HSE06 run on tetragonal Sc2PdCu (P4/mmm) finished: density of states within about 0.2 eV of the Fermi energy = 0.517 states/eV per atom, ⟨vF⟩ = 6.887 10⁵ m/s
SCAN run on hexagonal NbO (P-6m2) finished: density of states within about 0.2 eV of the Fermi energy = 0.483 states/eV per atom, ⟨vF⟩ = 6.490 10⁵ m/s
PBEsol run on Hf2InN (R-3m), +1% uniaxial strain along [11-20] finished: density of states within about 0.2 eV of the Fermi energy = 0.384 states/eV per atom, ΔE vs. the undeformed cell = 1.217 meV per atom, longitudinal stress in uniaxial tension (+) or compression (−) = 2.202 GPa
BEEF-vdW run on SrMoS3 (Pm-3m), at 1.5 GPa finished: density of states within about 0.2 eV of the Fermi energy = 0.551 states/eV per atom
PBEsol run on orthorhombic NiPd2CuSn2 (Immm) finished: density of states within about 0.2 eV of the Fermi energy = 0.517 states/eV per atom
WC run on tetragonal UWN4 (P4/mmm) finished: density of states within about 0.2 eV of the Fermi energy = 0.373 states/eV per atom
r2SCAN run on tetragonal Pt3In (I4/mmm) finished: density of states within about 0.2 eV of the Fermi energy = 0.832 states/eV per atom, ⟨vF⟩ = 3.631 10⁵ m/s
r2SCAN+SOC run on PdZn4 (Immm) finished: density of states within about 0.2 eV of the Fermi energy = 0.276 states/eV per atom
r2SCAN run on CuAlO2 (R3m) finished: density of states within about 0.2 eV of the Fermi energy = 0.353 states/eV per atom, ⟨vF⟩ = 1.137 10⁵ m/s
PBEsol run on InAlNSb (Pmc21) (remark: doubtful) finished: density of states within about 0.2 eV of the Fermi energy = 0.384 states/eV per atom
r2SCAN run on cubic CdSe (Fm-3m), +5.4% shear strain between [110] and [001] (remark: doubtful: the average over energy may be far from the value at the Fermi level itself, and can even change the other way) finished: density of states within about 0.2 eV of the Fermi energy = 0.140 states/eV per atom
PBEsol run on hexagonal TiCo7 (P-6m2) (remark: doubtful) finished: density of states within about 0.2 eV of the Fermi energy = 1.095 states/eV per atom, spin polarization ratio near the Fermi energy = -53.59 %, highest spin magnetic moment among all atomic sites = 1.452 μB
r2SCAN run on tetragonal Ta3Bi4 (I4/mmm) finished: density of states within about 0.2 eV of the Fermi energy = 0.842 states/eV per atom
MS-B86bl run on tetragonal Hf4Nb4Mo (I4/mmm), on the lattice of Ta4Nb4Mo finished: density of states within about 0.2 eV of the Fermi energy = 1.366 states/eV per atom
OFR2 run on CePt4In (F-43m), +2% biaxial strain in the (001) plane, other dimensions held (remark: doubtful: the average over energy may be far from the value at the Fermi level itself, and can even change the other way) finished: density of states within about 0.2 eV of the Fermi energy = 0.988 states/eV per atom
rev-vdW-DF2 run on rhombohedral MnTe2 (R-3m) finished: density of states within about 0.2 eV of the Fermi energy = 0.726 states/eV per atom, spin polarization ratio near the Fermi energy = -17.39 %, highest spin magnetic moment among all atomic sites = 2.927 μB; vs measured: MnTe2 (Pa-3): ordered moment = 4.28 μB (for Mn, at 4 K)
rVV10 run on trigonal SnHfMoSe6 (P3m1) finished: density of states within about 0.2 eV of the Fermi energy = 0.277 states/eV per atom
r2SCAN+SOC run on orthorhombic Nb3CAs (Cmcm), on the lattice of V3CAs finished: density of states within about 0.2 eV of the Fermi energy = 0.413 states/eV per atom
TM run on rhombohedral Sc4RuNi2Zn (R-3m) (remark: doubtful: the k-mesh, or the interpolation on it, may be too coarse) finished: density of states within about 0.2 eV of the Fermi energy = 0.599 states/eV per atom
PBEsol run on cubic VIr3 (Pm-3m) finished: density of states within about 0.2 eV of the Fermi energy = 0.567 states/eV per atom, ⟨vF⟩ = 4.678 10⁵ m/s
r2SCAN run on NbWTe4, atomically thin sheet, +2% uniaxial strain in its plane, at right angles to a shortest lattice vector finished: density of states within about 0.2 eV of the Fermi energy = 0.590 states/eV per atom, ΔE vs. the undeformed cell = 3.245 meV per atom, uniaxial membrane stress (negative in compression) = 1.535 N/m
HSE06 run on trigonal SrCd5Bi4 (P-3m1), +1% uniaxial strain along [11-20], other dimensions held finished: density of states within about 0.2 eV of the Fermi energy = 0.185 states/eV per atom
PBEsol+D3(BJ) run on rhombohedral LaCuO3 finished: density of states within about 0.2 eV of the Fermi energy = 0.265 states/eV per atom
AM05 run on tetragonal Fe5Ga (P4/mmm), on the lattice of Fe5Si finished: density of states within about 0.2 eV of the Fermi energy = 0.847 states/eV per atom, spin polarization ratio near the Fermi energy = -20.86 %, highest spin magnetic moment among all atomic sites = 2.432 μB